Calculated properties

* barium magnesium phosphide BaMg2P2 [P-3m1], (11-20) surface, t_film = 13.2 Å: PBE0@PBE VBM depth below vacuum 4.87 eV
* Ga2AlAs2Sb [Cm], (010) surface, 8.4 Å film: r2SCAN (remark: doubtful: it includes the strain energy of another functional's geometry) surface energy per unit area 0.67 J/m²
* Sb4Se3SI4 [Pm]: PBEsol mean atomic volume 33.0 Å^3/atom
* hafnium titanium carbide Hf2TiC3 [I4/mmm], (110) surface, t_film = 11.3 Å: PBEsol density of states N(E) averaged over approximately EF ± 0.2 eV 0.153 states/eV per atom
* gallium aluminum oxide GaAlO3 [R32], neutral Al vacancy (VAl), 40 atoms/cell: PBE calculated maximum gap around the Fermi energy 3.510 eV, calculated HOMO-LUMO energy gap ΔEHL 0.000 eV [experiment: GaAlO3 (alloy, R-3c): band gap 6.45 eV (film, XPS energy-loss onset)]
* AlGa3As4 [Cm], (010) surface, 9.9 Å film: HSE06@PBE electron affinity 3.65 eV
* rutile-type ZrO2 [P42/mnm], Hf substituting for Zr, 1 in 8: optB88-vdW calculated maximum gap around the Fermi energy 3.705 eV, calculated HOMO-LUMO energy gap ΔEHL 3.705 eV [experiment: ZrO2 (phase not stated): band gap 5.8 eV (gate oxide)]
* TiClF(11-20) surface [P63/mmc], t_film = 6.1 Å: LDA density of states N(E) averaged over approximately EF ± 0.2 eV 0.858 states/eV per atom, spin polarisation near the Fermi level 17.77 %, largest atomic spin magnetic moment 0.499 μB
* ordered Hf2Al0.25Ga0.75 [P422]: SevenNet-l3i5 (machine-learned potential) E_f -0.38 eV per atom
* intermetallic LiAg3 [Fmmm]: LDA a 5.570 Å, b 5.585 Å, lattice constant c 7.887 Å, ρ 8.948 g/cm³, nearest-neighbor distance averaged over all atoms 2.785 Å, average distance from Ag to its 12 nearest neighbors 2.789 Å
* Heusler VMn2Al [Fm-3m], (110) surface, 8.2 Å film: PBE (remark: doubtful) density of states N(E) averaged over approximately EF ± 0.2 eV 0.858 states/eV per atom, spin polarisation near the Fermi level -32.05 %, largest atomic spin magnetic moment 2.669 μB
* β-Ga2O3 [C2/m], (110) surface, 6.0 Å film: PBE0@PBE (remark: doubtful: the cells may differ in a second way, such as a distortion that only some of them made, so their differences needn't come from the stated change) calculated lowest direct bandgap 4.722 eV [experiment: bulk Ga2O3 (β, monoclinic, C2/m): smallest direct gap 4.76 eV]
* ordered InSe0.5S0.5(100) surface [Pmn21], t_film = 4.0 Å: HSE06@PBE electron affinity 3.93 eV
* orthorhombic WP2, neutral P vacancy (VP) (5-fold site), P-rich environment, 36 atoms per supercell: WC (remark: doubtful: it includes the strain energy of another functional's geometry) E_f 3.60 eV
* sodium copper iodide Na3CuI4 [P-43m]: PBE calculated band gap 2.14 eV
* intermetallic Co4NiCu [Cm]: PBE average distance from Co to its 12 nearest neighbors 2.492 Å, average distance from Ni to its 12 nearest neighbors 2.512 Å
* GeBiSbTe4 [R3m], two-dimensional crystal, layer count 2: r2SCAN+rVV10 (remark: doubtful) electron affinity 4.26 eV
* ordered ZnS0.5Se0.5(11-20) surface [R3m], t_film = 5.8 Å: PET-OMAD-S (machine-learned potential) surface energy per unit area 0.46 J/m²
* intermetallic Li2AuGa(110) surface [F-43m], t_film = 8.7 Å: SevenNet-0 (machine-learned potential) surface energy per unit area 0.55 J/m²
* intermetallic TiW3Cu4 [I4mm]: PET-MAD-S 1.6 (machine-learned potential) mean atomic volume 14.0 Å^3/atom
* WMoO6 [P4mm]: HSE06 calculated maximum gap around the Fermi energy 1.234 eV, calculated HOMO-LUMO energy gap ΔEHL 1.234 eV
* hafnium copper germanide HfCuGe [I4/mmm], (001) surface, t_film = 13.3 Å: LDA density of states N(E) averaged over approximately EF ± 0.2 eV 0.458 states/eV per atom
* WSiC2 [P63mc], (11-20) surface, 4.7 Å film: PBE nearest-neighbor distance averaged over all atoms 1.881 Å, extent of the slab's atomic coordinates along the surface normal 3.225 Å, min. internuclear distance 1.823 Å
* cobalt boride CoB, thin film exposing the (010) face, t ≈ 11 Å, outermost B atoms replaced with C: RPBE net spin moment 0.08 Bohr magnetons per atom
* potassium hafnium fluoride K2HfF6 [C2/c]: PBE calculated band gap 6.47 eV
* corundum-type In2O3(0001) surface, t_film = 9.7 Å: rVV10 electron affinity 5.15 eV [experiment: In2O3 (Ia-3): electron affinity 4.5 eV]
* tetragonal rutile SnO2(100) surface, t_film = 9.7 Å: HSE06 VBM depth below vacuum 9.21 eV [experiment: SnO2 (P42/mnm): ionisation energy 7.9 eV]
* cobalt platinum silicide CoPtSi2 [Pmc21], (010) surface, t_film = 17.7 Å: PET-OMat-S (machine-learned potential) surface energy per unit area 1.97 J/m²
* LiBC5, (010) film, about 12 Å thick ({10-10} on the underlying hexagonal axes), with Ge for the outermost C: LDA density of states N(E) averaged over approximately EF ± 0.2 eV 0.062 states/eV per atom
* CuNiS2 [P3m1], Mn substituting for Ni (site 3 of 3), 1 in 9: PBE density of states N(E) averaged over approximately EF ± 0.4 eV 0.482 states/eV per atom, spin polarisation near the Fermi level 7.55 %, largest atomic spin magnetic moment 3.465 μB
* karrooite (MgTi2O5) [Cmcm], (001) surface, t_film = 10.0 Å: PBE electron affinity 3.92 eV
* intermetallic NiAl [R-3m]: PBE density of states N(E) averaged over approximately EF ± 0.4 eV 0.440 states/eV per atom, Drude ħω_p (rms average over x, y and z) 7.161 eV, bare in-plane plasma frequency ωp,ab 7.167 eV, unscreened plasma frequency along c 7.149 eV, orientationally averaged ρλ figure of merit 7.350 10⁻¹⁶ Ω m², (ρλ)_ab 7.345 10⁻¹⁶ Ω m²